DFT results

With PW91, we obtain for MnZnS2 [Cm, #8] an electron effective mass m* of 1.24 m0.
With DFT-r2SCAN, we obtain for GdCo2Ge2 [I4/mmm, #139] (remark: doubtful) a net magnetization of 1.4 μB/atom.
With DFT (LDA), we obtain for ZrTiN2Cl2 [Pmm2, #25] a lowest optical phonon frequency at Γ (imaginary shown as negative) of 83.51 cm^-1.
Calculations on zinc-blende CdSe [F-43m, #216] with DFT-r2SCAN yield a bulk modulus B_0 of 52 GPa. In the lab, CdSe (wurtzite, P63mc) shows a bulk modulus of 53 GPa.
Calculations on In2SeS [P-6m2, #187] with PBE+D3 yield a formation energy per atom of -0.6 eV/atom.
Calculations on ScGa3N4 [Pm-3m, #221] (+1.5% equibiaxial strain in (110)) with DFT-PBE yield an elastic strain energy of 6.135 meV atom⁻¹ and an average in-plane normal stress (+ tensile, − compressive) of 6.648 GPa.
Calculations on ZnSiN2 [P3m1, #156] (under uniaxial strain of +1% in the [0001] direction) with DFT-PBE yield an electron effective mass m* of 0.21 m0.
With DFT-r2SCAN, we obtain for NbMoGe2Si2 [F222, #22] (under uniaxial strain of -0.75% in the [100] direction) a lattice constant a of 4.751 angstrom, a b-axis lattice constant of 8.650 angstrom, a lattice parameter c of 8.684 angstrom, a mass density of 7.264 g/cm^3, an average distance from each atom to its closest neighbor of 2.556 angstrom and a shortest bond length from Si to its first coordination sphere of 2.532 angstrom.